DFT results

Q: What does DFT-HSE06 give for the (101) surface of Ta5Rh4Pt [P4/mmm] (5.6 Å film)?
A: The theoretical band gap is 0.00 eV.

Q: What does DFT-r2SCAN give for the Y$_{4}$Zn$_{3}$Sn (10$\bar{1}$0) surface [R$\bar{3}$m] (thickness t = 5.8 Å)?
A: The theoretical band gap is 0.00 eV.

Q: What does HISS give for the CuAl$_{5}$ (101) surface [P4/mmm] (thickness t = 8.2 Å)?
A: The theoretical band gap is 0.00 eV.

Task: estimate the r²SCAN+SOC result for the V$_{3}$PtN (100) surface [C2/m] (thickness t = 8.8 Å).
Answer: theoretical band gap 0.00 eV

Task: estimate the DFT-HSE06 result for a thin (010)-oriented layer of Cd$_{2}$HgTe$_{3}$ (approximately 14 Å thick, {110} in cubic notation, with sulfur replacing the outermost tellurium).
Answer: theoretical band gap 1.32 eV

Task: estimate the DFT (LDA) result for Y$_{4}$CTe$_{2}$ [C2/m].
Answer: theoretical band gap 0.00 eV

Task: estimate the N12-SX result for the (100) surface of AgCu2PSe4 [I-42m] (14.3 Å film).
Answer: theoretical band gap 1.79 eV

Q: What does DFT-PBEsol give for Cs$_{4}$Ga$_{2}$H$_{8}$ClF [I4/mmm]?
A: The theoretical band gap is 0.88 eV.

Task: estimate the DFT-HSE06 result for the ordered Cd$_{0.4}$Hg$_{0.4}$Zn$_{0.2}$S (100) surface [I$\bar{4}$m2] (thickness t = 4.0 Å).
Answer: theoretical band gap 2.60 eV

Q: What does DFT-HSE06 give for Rb2GeClBr3 [Immm]?
A: The theoretical band gap is 1.82 eV.

Q: What does DFT-HSE06 give for the ThRh$_{2}$B$_{2}$C (100) surface [I4/mmm] (thickness t = 3.8 Å)?
A: The theoretical band gap is 0.00 eV.

Task: estimate the SCAN+rVV10 result for BiSb3Te6 [Imm2].
Answer: theoretical band gap 0.00 eV
As measured, BiSb3Te6 (alloy, R-3m) has a band gap of 0.17 eV (FTIR absorption edge).